According to GGA-PBEsol, Rb2HOBr (P2_1/m, No. 11) (uniaxial strain ∥ [001]: +0.5%) has a calculated min. direct gap of 3.438 eV. At the HSE06+D3 level, Ba4Cl3FAt4 (I-42m, No. 121) shows a calculated min. direct gap of 4.280 eV. According to HSE, Lu2S2Te (Immm) has a calculated min. direct gap of 2.868 eV. At the DSH level, Ag2HgGeS4 (I-42m) shows a calculated min. direct gap of 1.583 eV. At the HSE06+D3(BJ) level, SnHfS2Se2 (Cm, No. 8) (uniaxial strain ∥ [001]: -4.5%) (remark: doubtful) shows a calculated min. direct gap of 0.888 eV. According to HSE, Ag3VTe4 (P-43m) (+2% biaxial strain in the (110) plane, other dimensions held) has a calculated min. direct gap of 1.457 eV, an energy difference ΔE with respect to the unstrained lattice of 3.239 meV atom⁻¹ and a mean in-plane normal stress in the tension-positive convention of 0.736 GPa. According to HSE, AlNaRbCsH6 (F-43m, No. 216) has a calculated min. direct gap of 3.636 eV. At the HSE level, rhombohedral BN (+3% strain along [11-20], no Poisson relaxation) shows a calculated min. direct gap of 5.975 eV. In experiments on BN (hexagonal (layered), P63/mmc), the smallest direct gap is 6.42 eV (film, 300 K, photocurrent excitation spectroscopy).